DFT results

Within HSE06 hybrid DFT, La4O4S3 in Amm2 is found to have an aa component of the lattice thermal conductivity tensor at 300 K (phonon Boltzmann equation, DFT-HSE06) of 5.82 W m-1 K-1, a lattice contribution to the thermal conductivity along b at 300 K (Boltzmann transport, HSE06 hybrid functional) of 7.27 W m-1 K-1, a c-axis κ_l at T = 300 K obtained by solving the BTE at the HSE06 level of 3.39 W m-1 K-1, a cutoff MFP giving half of the total lattice thermal conductivity at 300 K by the BTE with the HSE06 hybrid functional of 34.6 nm, a HSE06-BTE average κ_lat at 300 K with no isotope scattering of 5.50 W m-1 K-1 and a HSE06-BTE ratio of four-phonon to total scattering for heat-conducting modes at T = 300 K of 4.8 %. Within HSE06 hybrid DFT, CaTa2O6 in No. 60 is found to have an aa component of the lattice thermal conductivity tensor at 300 K (phonon Boltzmann equation, DFT-HSE06) of 3.40 W m-1 K-1, a lattice contribution to the thermal conductivity along b at 300 K (Boltzmann transport, HSE06 hybrid functional) of 3.52 W m-1 K-1, a c-axis κ_l at T = 300 K obtained by solving the BTE at the HSE06 level of 6.42 W m-1 K-1, a cutoff MFP giving half of the total lattice thermal conductivity at 300 K by the BTE with the HSE06 hybrid functional of 33.5 nm, a HSE06-BTE average κ_lat at 300 K with no isotope scattering of 4.48 W m-1 K-1 and a HSE06-BTE ratio of four-phonon to total scattering for heat-conducting modes at T = 300 K of 4.3 %. chalcopyrite MgSiAs2 was studied in HSE06 hybrid DFT, where its aa component of the lattice thermal conductivity tensor at 300 K (phonon Boltzmann equation, DFT-HSE06) equals 19.93 W m-1 K-1, its lattice contribution to the thermal conductivity along b at 300 K (Boltzmann transport, HSE06 hybrid functional) equals 19.93 W m-1 K-1, its c-axis κ_l at T = 300 K obtained by solving the BTE at the HSE06 level equals 19.91 W m-1 K-1, its cutoff MFP giving half of the total lattice thermal conductivity at 300 K by the BTE with the HSE06 hybrid functional equals 227.3 nm, its HSE06-BTE average κ_lat at 300 K with no isotope scattering equals 20.16 W m-1 K-1 and its Γ_4ph/Γ_total of heat-carrying phonons (HSE06, 300 K) equals 11 %. BaMg2Sb2 in P-3m1 was studied in HSE06 hybrid DFT, where its aa component of the lattice thermal conductivity tensor at 300 K (phonon Boltzmann equation, DFT-HSE06) equals 6.27 W m-1 K-1, its lattice contribution to the thermal conductivity along b at 300 K (Boltzmann transport, HSE06 hybrid functional) equals 6.27 W m-1 K-1, its c-axis κ_l at T = 300 K obtained by solving the BTE at the HSE06 level equals 5.70 W m-1 K-1, its cutoff MFP giving half of the total lattice thermal conductivity at 300 K by the BTE with the HSE06 hybrid functional equals 40.8 nm, its HSE06-BTE average κ_lat at 300 K with no isotope scattering equals 6.19 W m-1 K-1 and its HSE06-BTE ratio of four-phonon to total scattering for heat-conducting modes at T = 300 K equals 13.4 %. Within HSE06 hybrid DFT, hexagonal Y2O2S in P-3m1 is found to have an aa component of the lattice thermal conductivity tensor at 300 K (phonon Boltzmann equation, DFT-HSE06) of 16.72 W m-1 K-1, a lattice contribution to the thermal conductivity along b at 300 K (Boltzmann transport, HSE06 hybrid functional) of 16.72 W m-1 K-1, a c-axis κ_l at T = 300 K obtained by solving the BTE at the HSE06 level of 11.63 W m-1 K-1, a cutoff MFP giving half of the total lattice thermal conductivity at 300 K by the BTE with the HSE06 hybrid functional of 53.1 nm, a HSE06-BTE average κ_lat at 300 K with no isotope scattering of 15.08 W m-1 K-1 and a HSE06-BTE ratio of four-phonon to total scattering for heat-conducting modes at T = 300 K of 3.6 %. Within HSE06 hybrid DFT, pseudocubic Si3P4 in P-43m is found to have an aa component of the lattice thermal conductivity tensor at 300 K (phonon Boltzmann equation, DFT-HSE06) of 38.56 W m-1 K-1, a lattice contribution to the thermal conductivity along b at 300 K (Boltzmann transport, HSE06 hybrid functional) of 38.56 W m-1 K-1, a c-axis κ_l at T = 300 K obtained by solving the BTE at the HSE06 level of 38.56 W m-1 K-1, a cutoff MFP giving half of the total lattice thermal conductivity at 300 K by the BTE with the HSE06 hybrid functional of 123.1 nm, a HSE06-BTE average κ_lat at 300 K with no isotope scattering of 39.31 W m-1 K-1 and a HSE06-BTE ratio of four-phonon to total scattering for heat-conducting modes at T = 300 K of 4.1 %. Within HSE06 hybrid DFT, CdGeAsP in I212121 is found to have an aa component of the lattice thermal conductivity tensor at 300 K (phonon Boltzmann equation, DFT-HSE06) of 9.39 W m-1 K-1, a lattice contribution to the thermal conductivity along b at 300 K (Boltzmann transport, HSE06 hybrid functional) of 9.72 W m-1 K-1, a c-axis κ_l at T = 300 K obtained by solving the BTE at the HSE06 level of 8.78 W m-1 K-1, a cutoff MFP giving half of the total lattice thermal conductivity at 300 K by the BTE with the HSE06 hybrid functional of 287.1 nm, a HSE06-BTE average κ_lat at 300 K with no isotope scattering of 9.48 W m-1 K-1 and a HSE06-BTE ratio of four-phonon to total scattering for heat-conducting modes at T = 300 K of 10.9 %. AgZn2GaS4 in I-42m was studied in HSE06 hybrid DFT, where its aa component of the lattice thermal conductivity tensor at 300 K (phonon Boltzmann equation, DFT-HSE06) equals 5.84 W m-1 K-1, its lattice contribution to the thermal conductivity along b at 300 K (Boltzmann transport, HSE06 hybrid functional) equals 5.84 W m-1 K-1, its c-axis κ_l at T = 300 K obtained by solving the BTE at the HSE06 level equals 5.29 W m-1 K-1, its cutoff MFP giving half of the total lattice thermal conductivity at 300 K by the BTE with the HSE06 hybrid functional equals 139.5 nm, its HSE06-BTE average κ_lat at 300 K with no isotope scattering equals 5.73 W m-1 K-1 and its HSE06-BTE ratio of four-phonon to total scattering for heat-conducting modes at T = 300 K equals 23.2 %. Within HSE06 hybrid DFT, Ti2VO5 in No. 15 (remark: without scattering by spins, k-mesh untested) is found to have an aa component of the lattice thermal conductivity tensor at 300 K (phonon Boltzmann equation, DFT-HSE06) of 8.78 W m-1 K-1, a lattice contribution to the thermal conductivity along b at 300 K (Boltzmann transport, HSE06 hybrid functional) of 8.17 W m-1 K-1, a c-axis κ_l at T = 300 K obtained by solving the BTE at the HSE06 level of 9.97 W m-1 K-1, a HSE06-BTE average κ_lat at 300 K with no isotope scattering of 9.02 W m-1 K-1 and a lattice thermal conductivity along the most conductive direction at 300 K from the Boltzmann transport equation with HSE06 of 10.05 W m-1 K-1. Li4Ca3Si2N6 in No. 12 was studied in HSE06 hybrid DFT, where its aa component of the lattice thermal conductivity tensor at 300 K (phonon Boltzmann equation, DFT-HSE06) equals 4.56 W m-1 K-1, its lattice contribution to the thermal conductivity along b at 300 K (Boltzmann transport, HSE06 hybrid functional) equals 3.82 W m-1 K-1, its c-axis κ_l at T = 300 K obtained by solving the BTE at the HSE06 level equals 4.57 W m-1 K-1, its cutoff MFP giving half of the total lattice thermal conductivity at 300 K by the BTE with the HSE06 hybrid functional equals 12.1 nm, its HSE06-BTE average κ_lat at 300 K with no isotope scattering equals 4.39 W m-1 K-1 and its HSE06-BTE ratio of four-phonon to total scattering for heat-conducting modes at T = 300 K equals 9.9 %. BaMgO2 in No. 152 was studied in HSE06 hybrid DFT, where its aa component of the lattice thermal conductivity tensor at 300 K (phonon Boltzmann equation, DFT-HSE06) equals 3.91 W m-1 K-1, its lattice contribution to the thermal conductivity along b at 300 K (Boltzmann transport, HSE06 hybrid functional) equals 3.91 W m-1 K-1, its c-axis κ_l at T = 300 K obtained by solving the BTE at the HSE06 level equals 4.03 W m-1 K-1, its cutoff MFP giving half of the total lattice thermal conductivity at 300 K by the BTE with the HSE06 hybrid functional equals 65.4 nm, its HSE06-BTE average κ_lat at 300 K with no isotope scattering equals 3.97 W m-1 K-1 and its HSE06-BTE ratio of four-phonon to total scattering for heat-conducting modes at T = 300 K equals 7.1 %. In2SnTe in No. 122 was studied in HSE06 hybrid DFT (remark: k-mesh untested), where its aa component of the lattice thermal conductivity tensor at 300 K (phonon Boltzmann equation, DFT-HSE06) equals 4.13 W m-1 K-1, its lattice contribution to the thermal conductivity along b at 300 K (Boltzmann transport, HSE06 hybrid functional) equals 4.13 W m-1 K-1, its c-axis κ_l at T = 300 K obtained by solving the BTE at the HSE06 level equals 3.76 W m-1 K-1, its HSE06-BTE average κ_lat at 300 K with no isotope scattering equals 4.04 W m-1 K-1 and its lattice thermal conductivity along the most conductive direction at 300 K from the Boltzmann transport equation with HSE06 equals 4.13 W m-1 K-1. CaFeO2 in P-421m was studied in HSE06 hybrid DFT (remark: without scattering by spins), where its aa component of the lattice thermal conductivity tensor at 300 K (phonon Boltzmann equation, DFT-HSE06) equals 9.34 W m-1 K-1, its lattice contribution to the thermal conductivity along b at 300 K (Boltzmann transport, HSE06 hybrid functional) equals 9.34 W m-1 K-1, its c-axis κ_l at T = 300 K obtained by solving the BTE at the HSE06 level equals 5.92 W m-1 K-1, its HSE06-BTE average κ_lat at 300 K with no isotope scattering equals 8.25 W m-1 K-1 and its lattice thermal conductivity along the most conductive direction at 300 K from the Boltzmann transport equation with HSE06 equals 9.34 W m-1 K-1. Ba3MoN3 in No. 176 was studied in HSE06 hybrid DFT (remark: without scattering by electrons; metallic, and in good metals electrons carry most of the heat; the lattice part leaves out scattering by electrons, so may be too high), where its aa component of the lattice thermal conductivity tensor at 300 K (phonon Boltzmann equation, DFT-HSE06) equals 1.42 W m-1 K-1, its lattice contribution to the thermal conductivity along b at 300 K (Boltzmann transport, HSE06 hybrid functional) equals 1.42 W m-1 K-1, its c-axis κ_l at T = 300 K obtained by solving the BTE at the HSE06 level equals 3.32 W m-1 K-1, its HSE06-BTE average κ_lat at 300 K with no isotope scattering equals 2.06 W m-1 K-1 and its lattice thermal conductivity along the most conductive direction at 300 K from the Boltzmann transport equation with HSE06 equals 3.32 W m-1 K-1. Ca3Al2O6 in I4/mmm was studied in HSE06 hybrid DFT, where its aa component of the lattice thermal conductivity tensor at 300 K (phonon Boltzmann equation, DFT-HSE06) equals 8.06 W m-1 K-1, its lattice contribution to the thermal conductivity along b at 300 K (Boltzmann transport, HSE06 hybrid functional) equals 8.06 W m-1 K-1, its c-axis κ_l at T = 300 K obtained by solving the BTE at the HSE06 level equals 4.37 W m-1 K-1, its cutoff MFP giving half of the total lattice thermal conductivity at 300 K by the BTE with the HSE06 hybrid functional equals 4.8 nm, its HSE06-BTE average κ_lat at 300 K with no isotope scattering equals 6.86 W m-1 K-1 and its HSE06-BTE ratio of four-phonon to total scattering for heat-conducting modes at T = 300 K equals 13.3 %. Within HSE06 hybrid DFT, CaHfN2 in R-3m is found to have an aa component of the lattice thermal conductivity tensor at 300 K (phonon Boltzmann equation, DFT-HSE06) of 17.64 W m-1 K-1, a lattice contribution to the thermal conductivity along b at 300 K (Boltzmann transport, HSE06 hybrid functional) of 17.64 W m-1 K-1, a c-axis κ_l at T = 300 K obtained by solving the BTE at the HSE06 level of 10.45 W m-1 K-1, a cutoff MFP giving half of the total lattice thermal conductivity at 300 K by the BTE with the HSE06 hybrid functional of 29.8 nm, a HSE06-BTE average κ_lat at 300 K with no isotope scattering of 15.58 W m-1 K-1 and a HSE06-BTE ratio of four-phonon to total scattering for heat-conducting modes at T = 300 K of 7.6 %. Within HSE06 hybrid DFT, ordered Cd0.2Zn0.8Se0.8S0.2 in No. 44 is found to have an aa component of the lattice thermal conductivity tensor at 300 K (phonon Boltzmann equation, DFT-HSE06) of 11.63 W m-1 K-1, a lattice contribution to the thermal conductivity along b at 300 K (Boltzmann transport, HSE06 hybrid functional) of 8.63 W m-1 K-1, a c-axis κ_l at T = 300 K obtained by solving the BTE at the HSE06 level of 10.03 W m-1 K-1, a cutoff MFP giving half of the total lattice thermal conductivity at 300 K by the BTE with the HSE06 hybrid functional of 194.1 nm, a HSE06-BTE average κ_lat at 300 K with no isotope scattering of 10.43 W m-1 K-1 and a HSE06-BTE ratio of four-phonon to total scattering for heat-conducting modes at T = 300 K of 14.0 %. Within HSE06 hybrid DFT, CaMg2Bi2 in P-3m1 is found to have an aa component of the lattice thermal conductivity tensor at 300 K (phonon Boltzmann equation, DFT-HSE06) of 4.34 W m-1 K-1, a lattice contribution to the thermal conductivity along b at 300 K (Boltzmann transport, HSE06 hybrid functional) of 4.34 W m-1 K-1, a c-axis κ_l at T = 300 K obtained by solving the BTE at the HSE06 level of 4.59 W m-1 K-1, a cutoff MFP giving half of the total lattice thermal conductivity at 300 K by the BTE with the HSE06 hybrid functional of 56.4 nm, a HSE06-BTE average κ_lat at 300 K with no isotope scattering of 4.45 W m-1 K-1 and a HSE06-BTE ratio of four-phonon to total scattering for heat-conducting modes at T = 300 K of 12.2 %. When it is measured, the thermal conductivity is 2.91 W/(m K) (polycrystal, 295 K, less the electrons' part, measured total less Wiedemann-Franz electronic part). Within HSE06+D3, InGeTe3 in No. 162 is found to have an aa component of the lattice thermal conductivity tensor at 300 K (phonon Boltzmann equation, DFT-HSE06) of 2.00 W m-1 K-1, a lattice contribution to the thermal conductivity along b at 300 K (Boltzmann transport, HSE06 hybrid functional) of 2.00 W m-1 K-1, a c-axis κ_l at T = 300 K obtained by solving the BTE at the HSE06 level of 0.92 W m-1 K-1, a HSE06-BTE ratio of four-phonon to total scattering for heat-conducting modes at T = 300 K of 7.3 %, a lattice thermal conductivity along the most conductive direction at 300 K from the Boltzmann transport equation with HSE06 of 2.00 W m-1 K-1 and a cutoff MFP giving half of the total lattice thermal conductivity at 300 K by the BTE with the HSE06 hybrid functional of 32.5 nm. As measured, InGeTe3 (R-3) has a thermal conductivity of 0.75 W/(m K) (polycrystal, 95% dense, 295 K, laser flash). Zn2Mn2Nb2O9 in No. 165 was studied in HSE06 hybrid DFT (remark: without scattering by spins), where its aa component of the lattice thermal conductivity tensor at 300 K (phonon Boltzmann equation, DFT-HSE06) equals 2.00 W m-1 K-1, its lattice contribution to the thermal conductivity along b at 300 K (Boltzmann transport, HSE06 hybrid functional) equals 2.00 W m-1 K-1, its c-axis κ_l at T = 300 K obtained by solving the BTE at the HSE06 level equals 2.34 W m-1 K-1, its HSE06-BTE average κ_lat at 300 K with no isotope scattering equals 2.14 W m-1 K-1 and its lattice thermal conductivity along the most conductive direction at 300 K from the Boltzmann transport equation with HSE06 equals 2.34 W m-1 K-1. Within HSE06 hybrid DFT, CaCrTeO6 in No. 9 (remark: without scattering by spins) is found to have an aa component of the lattice thermal conductivity tensor at 300 K (phonon Boltzmann equation, DFT-HSE06) of 6.69 W m-1 K-1, a lattice contribution to the thermal conductivity along b at 300 K (Boltzmann transport, HSE06 hybrid functional) of 6.25 W m-1 K-1, a c-axis κ_l at T = 300 K obtained by solving the BTE at the HSE06 level of 2.82 W m-1 K-1, a HSE06-BTE average κ_lat at 300 K with no isotope scattering of 5.30 W m-1 K-1 and a lattice thermal conductivity along the most conductive direction at 300 K from the Boltzmann transport equation with HSE06 of 6.69 W m-1 K-1. La2ZnO4 in No. 62 was studied in HSE06 hybrid DFT, where its aa component of the lattice thermal conductivity tensor at 300 K (phonon Boltzmann equation, DFT-HSE06) equals 3.57 W m-1 K-1, its lattice contribution to the thermal conductivity along b at 300 K (Boltzmann transport, HSE06 hybrid functional) equals 4.33 W m-1 K-1, its c-axis κ_l at T = 300 K obtained by solving the BTE at the HSE06 level equals 2.62 W m-1 K-1, its cutoff MFP giving half of the total lattice thermal conductivity at 300 K by the BTE with the HSE06 hybrid functional equals 54.0 nm, its HSE06-BTE average κ_lat at 300 K with no isotope scattering equals 3.52 W m-1 K-1 and its HSE06-BTE ratio of four-phonon to total scattering for heat-conducting modes at T = 300 K equals 7.4 %. ordered Mg0.5Cd0.5GeP2 in No. 82 was studied in HSE06 hybrid DFT, where its aa component of the lattice thermal conductivity tensor at 300 K (phonon Boltzmann equation, DFT-HSE06) equals 14.79 W m-1 K-1, its lattice contribution to the thermal conductivity along b at 300 K (Boltzmann transport, HSE06 hybrid functional) equals 14.79 W m-1 K-1, its c-axis κ_l at T = 300 K obtained by solving the BTE at the HSE06 level equals 14.09 W m-1 K-1, its cutoff MFP giving half of the total lattice thermal conductivity at 300 K by the BTE with the HSE06 hybrid functional equals 318.5 nm, its HSE06-BTE average κ_lat at 300 K with no isotope scattering equals 15.24 W m-1 K-1 and its HSE06-BTE ratio of four-phonon to total scattering for heat-conducting modes at T = 300 K equals 8.6 %. Within HSE06 hybrid DFT, Nd2Sn2O7 in No. 227 is found to have an aa component of the lattice thermal conductivity tensor at 300 K (phonon Boltzmann equation, DFT-HSE06) of 4.47 W m-1 K-1, a lattice contribution to the thermal conductivity along b at 300 K (Boltzmann transport, HSE06 hybrid functional) of 4.47 W m-1 K-1, a c-axis κ_l at T = 300 K obtained by solving the BTE at the HSE06 level of 4.47 W m-1 K-1, a cutoff MFP giving half of the total lattice thermal conductivity at 300 K by the BTE with the HSE06 hybrid functional of 65.9 nm, a HSE06-BTE average κ_lat at 300 K with no isotope scattering of 4.50 W m-1 K-1 and a HSE06-BTE ratio of four-phonon to total scattering for heat-conducting modes at T = 300 K of 13.7 %.